DFT (r2SCAN) predicts that Co2 K1 Sb2 [I4/mmm, No. 139] has a volume per atom of 24 Å^3/atom. r2SCAN+U predicts that Bi1 Na1 Ni2 O6 [P312, No. 149] has a volume per atom of 14 Å^3/atom. r2SCAN+rVV10 gives Bi1 K1 Li2 [Pmmn, No. 59] a volume per atom of 28 Å^3/atom. DFT (r2SCAN) gives purple plague [I4/mcm, No. 140] a volume per atom of 17 Å^3/atom. Experimentally, AuAl2 (Fm-3m) has a volume of 18.00 Å³/atom (diffraction). DFT (r2SCAN) gives Sc4Zr3O12 [P-1] a volume per atom of 12 Å^3/atom. DFT (r2SCAN) gives As2 Ga1 Li1 Na2 [Cmce, No. 64] a volume per atom of 21 Å^3/atom. In the lab, it shows a volume of 20.82 Å³/atom (diffraction). DFT (PBE) predicts that Ba2 Bi1 O6 Tm1 [R-3, No. 148] has a volume per atom of 16 Å^3/atom. HSE06+D3 predicts that Au1 Na3 O2 [Ibam, No. 72] has a volume per atom of 14 Å^3/atom. When Au1 Na3 O2 (P42/mnm) is measured, the volume is 17.97 Å³/atom (diffraction). r2SCAN+rVV10 predicts that Au1 Cl1 Te2 [Cmcm, No. 63] has a volume per atom of 27 Å^3/atom. When Au1 Cl1 Te2 (Cmcm) is measured, the volume is 26.16 Å³/atom (diffraction). DFT (r2SCAN) gives Al1 Cu3 Zr2 [P63/mmc, No. 194] a volume per atom of 16 Å^3/atom. hybrid DFT (HSE06) gives Ag6 F27 Lu7 [P-6, No. 174] a volume per atom of 13 Å^3/atom. r2SCAN+rVV10 predicts that Cs2AgUCl6 [Fm-3m] has a volume per atom of 32 Å^3/atom. DFT (r2SCAN) predicts that Al1 B1 Li2 O4 [I-4, No. 82] has a volume per atom of 9 Å^3/atom. In experiments on Al1 B1 Li2 O4 (P21/c), the volume is 10.18 Å³/atom (293 K, diffraction). DFT (PBE) predicts that LiMgPtP [P63mc] has a volume per atom of 16 Å^3/atom. DFT (r2SCAN) gives cobalt diboride [P6/mmm, No. 191] a volume per atom of 7 Å^3/atom. DFT (r2SCAN) predicts that In1 Ni2 Y1 [Pmma, No. 51] has a volume per atom of 18 Å^3/atom. DFT (r2SCAN) predicts that Ba1 La2 O4 [P21/m, No. 11] has a volume per atom of 21 Å^3/atom. DFT (r2SCAN) predicts that Na3Al5O9 [P-3m1] has a volume per atom of 10 Å^3/atom. DFT (r2SCAN) predicts that B6 Pt3 Ti8 [Cmmm, No. 65] has a volume per atom of 12 Å^3/atom. DFT (r2SCAN) predicts that Ca1 O6 Ru2 Y1 [Amm2, No. 38] has a volume per atom of 11 Å^3/atom. DFT (PBE) predicts that Ac1 Br4 Cs1 [P4/nbm, No. 125] has a volume per atom of 40 Å^3/atom. DFT (r2SCAN) predicts that Pt2 Sn3 Te3 [R-3, No. 148] has a volume per atom of 28 Å^3/atom. DFT (r2SCAN) gives Al3 P4 Sc1 [P-43m, No. 215] a volume per atom of 22 Å^3/atom. HSEsol predicts that zincblende magnesium telluride has a volume per atom of 33 Å^3/atom. As measured, MgTe (P63mc) has a volume of 33.00 Å³/atom (diffraction). DFT (r2SCAN) predicts that Tl2O [R-3m] has a volume per atom of 24 Å^3/atom. Measurements on it find a volume of 22.51 Å³/atom (diffraction). DFT (r2SCAN) gives C3 Th4 [Pm-3m, No. 221] a volume per atom of 21 Å^3/atom. DFT (PBEsol) gives silver bismuth sulfide [Fd-3m, No. 227] a volume per atom of 21 Å^3/atom. In experiments on AgBiS2 (P-3m1), the volume is 22.79 Å³/atom (diffraction). DFT (r2SCAN) gives Ir3 Ni1 Si2 [P21/m, No. 11] a volume per atom of 13 Å^3/atom. DFT (r2SCAN) predicts that Ba2 Ge3 Zn1 [P6/mmm, No. 191] has a volume per atom of 27 Å^3/atom. DFT (r2SCAN) gives Ba1 Mn2 O6 Th1 [P4/mmm, No. 123] a volume per atom of 12 Å^3/atom. DFT (PBE) predicts that Tm4Nb2O11 [P-1] has a volume per atom of 13 Å^3/atom. r2SCAN+rVV10 predicts that C2 Cl1 Sc3 [C2/m, No. 12] has a volume per atom of 14 Å^3/atom.